First-principles data

## millerite (nickel monosulfide), biaxial ε_∥ = +2%, (0001) plane
PET-MAD-S 1.6 (machine-learned potential) results
mean atomic volume: 14.0 A^3/atom
experiment: unstrained NiS (R3m): volume = 14.02 Å³/atom (diffraction)

## CrBaSb2 (I4/mmm), external pressure of 2 GPa
CHGNet 0.3.0 (machine-learned potential) results
mean atomic volume: 28.8 A^3/atom

## Ga7Fe2Mg3 (C2/c)
DFT-PBE results
largest atomic spin magnetic moment: 0.000 μB

## NbTiCGe (R3m)
PET-MAD-S 1.6 (machine-learned potential) results
elastic stiffness coefficient c44: 81.51 GPa
Poisson's ratio from the Hill-averaged bulk and shear moduli: 0.273
longitudinal acoustic velocity (polycrystalline average): 6.057 km/s
polycrystalline transverse sound velocity: 3.385 km/s
Debye temperature Θ_D from the average sound velocity: 467.0 K

## Ga3ScO6 (P-3m1)
DFT-PBEsol results
E_f: -2.32 eV per atom

## IrRh4Fe5 (P4/m)
AM05 results
remark: doubtful: it includes the strain energy of another functional's geometry
E_f: 0.07 eV per atom

## C16 NiZr2 (I4/mcm)
DFT-PBE results
mass per unit volume: 7.243 g/cm^3
mean NN distance: 2.714 angstrom
a: 6.503 angstrom
c-axis lattice parameter: 5.230 angstrom
mean bond length between the Ni site and its 10 nearest neighbours: 2.733 angstrom
experiment: density = 7.234 g/cm³ (single crystal, 293 K), a = 6.487, c = 5.266 Å (diffraction)

## VZr3Hf2N6 (C2)
MACE-MPA-0 (machine-learned potential) results
arithmetic mean of the Voigt and Reuss shear moduli: 123.5 GPa
isotropic Young's modulus in the Voigt–Reuss–Hill (VRH) scheme: 316.5 GPa
Poisson's ratio from the Hill-averaged bulk and shear moduli: 0.282
longitudinal acoustic velocity (polycrystalline average): 6.665 km/s
polycrystalline transverse sound velocity: 3.675 km/s
Debye temperature Θ_D from the average sound velocity: 538.8 K